Cs2Ba2PAs (P4mm); MACE-MPA-0 (machine-learned potential); formation energy -0.70 eV per atom
cubic Na<sub>2</sub>AgRhCl<sub>6</sub> (Fm-3m); DFT (PBEsol); formation energy -1.00 eV per atom
trigonal AGS (AgGaS<sub>2</sub>) (P3m1); MACE-MPA-0 (machine-learned potential); formation energy -0.37 eV per atom [observed: AgGaS2 (I-42d): formation enthalpy = -302.8 kJ/mol (298 K, EMF)]
CuZn2Ge (P63/mmc); rMS-RPBEl (remark: doubtful: it includes the strain energy of another functional's geometry); formation energy 0.10 eV per atom
trigonal ordered PbHg<sub>2</sub>S<sub>0.5</sub>Se<sub>2.5</sub> (P3m1); PET-MAD-S 1.6+D3(BJ) (machine-learned potential); formation energy -0.30 eV per atom
monoclinic Ba<sub>3</sub>TaSe<sub>6</sub> (C2/m); TPSS (remark: doubtful: it includes the strain energy of another functional's geometry); formation energy -1.43 eV per atom
Ag2ZnGeSe3Te (Cm); PET-OMat-S (machine-learned potential); formation energy -0.27 eV per atom
HfTiRu3 (P4mm); SCAN+rVV10 (remark: doubtful: it includes the strain energy of another functional's geometry); formation energy -0.26 eV per atom
Pb4SiGe3 (Pmm2); DFT (r2SCAN); formation energy 0.23 eV per atom
tetragonal Ag<sub>12</sub>CuIn<sub>3</sub> (P4/mmm); DFT (PBEsol); formation energy -0.03 eV per atom
monoclinic Sc<sub>2</sub>Pb<sub>3</sub>Ge (Pm); hybrid DFT (HSE06) (remark: doubtful: it includes the strain energy of another functional's geometry); formation energy -0.30 eV per atom
tetragonal Ba<sub>2</sub>PdO<sub>2</sub>F<sub>2</sub> (I4/mmm); hybrid DFT (HSE06) (remark: doubtful: it includes the strain energy of another functional's geometry); formation energy -2.68 eV per atom
rhombohedral Ta<sub>2</sub>Nb<sub>3</sub>Ti<sub>2</sub> (R-3m); DFT (PBEsol); formation energy 0.05 eV per atom
MgHg3Se3Te (Pmm2); hybrid DFT (HSE06) (remark: doubtful: it includes the strain energy of another functional's geometry); formation energy -0.33 eV per atom
tetragonal CsMg<sub>4</sub>SbAs<sub>2</sub> (P4/mmm); r2SCAN+D3(BJ) (remark: doubtful: it includes the strain energy of another functional's geometry); formation energy -0.74 eV per atom
tetragonal Sc<sub>2</sub>AuIn<sub>8</sub> (P4/mmm); r2SCAN+rVV10; formation energy -0.34 eV per atom
triclinic C<sub>22</sub>H<sub>12</sub>Te<sub>4</sub> (P-1); HSE06+D3(BJ) (remark: doubtful: the cell isn't fully relaxed); formation energy 0.18 eV per atom
low-cristobalite aluminum orthophosphate (C222<sub>1</sub>); TPSS (remark: doubtful: it includes the strain energy of another functional's geometry); formation energy -2.69 eV per atom [observed: AlPO4 (P3221): formation enthalpy = -2.995 eV/atom (298.15 K, HF solution calorimetry of Juza et al.)]
hexagonal hafnium(IV) telluride (HfTe<sub>2</sub>) (P6<sub>3</sub>mc); MS-PBEl (remark: doubtful: it includes the strain energy of another functional's geometry); formation energy -0.82 eV per atom
tetragonal Pt<sub>3</sub>AgCd<sub>2</sub> (P4/mmm); MS2 (remark: doubtful: it includes the strain energy of another functional's geometry); formation energy -0.20 eV per atom
tetragonal HfZr<sub>2</sub>Zn<sub>3</sub> (I4/mmm), I4/mmm order with 56% unlike pairs; DFT (PBEsol); formation energy -0.28 eV per atom
tetragonal ordered CdS<sub>0.25</sub>Se<sub>0.5</sub>Te<sub>0.25</sub> (P-4m2); DFT (r2SCAN); formation energy -0.70 eV per atom
tetragonal Ti<sub>4</sub>CrC<sub>2</sub>N<sub>3</sub> (I4mm); DFT (PBEsol) (remark: not the ground state); formation energy -1.30 eV per atom
MgAu2SiSe4 (I-42m); DFT (r2SCAN); formation energy -0.44 eV per atom
tetragonal Ag<sub>3</sub>TlGa<sub>2</sub>Se<sub>6</sub> (I-4); hybrid DFT (HSE06); formation energy -0.48 eV per atom
BaRh3Zn2 (P6/mmm); OFR2 (remark: doubtful: it includes the strain energy of another functional's geometry); formation energy -0.30 eV per atom
tetragonal Na<sub>2</sub>CoSnSe<sub>4</sub> (I-4); MACE-MPA-0 (machine-learned potential) (remark: doubtful: it relaxed to a cell whose proportions differ from the given one's by over 8%); formation energy -0.58 eV per atom
CaSr2PdO5 (Immm); DFT (r2SCAN); formation energy -2.19 eV per atom
tetragonal YAlCu<sub>2</sub>O<sub>2</sub>Se<sub>2</sub> (P4mm); DFT (PBEsol); formation energy -1.59 eV per atom
cubic V<sub>6</sub>NiSn (Pm-3); DFT-LDA (remark: doubtful: it includes the strain energy of another functional's geometry); formation energy -0.04 eV per atom
orthorhombic CdPbPSb (I2<sub>1</sub>2<sub>1</sub>2<sub>1</sub>); PET-OMat-S (machine-learned potential); formation energy 0.10 eV per atom
Ti5Ta (Amm2); DFT-LDA (remark: doubtful: it includes the strain energy of another functional's geometry); formation energy 0.09 eV per atom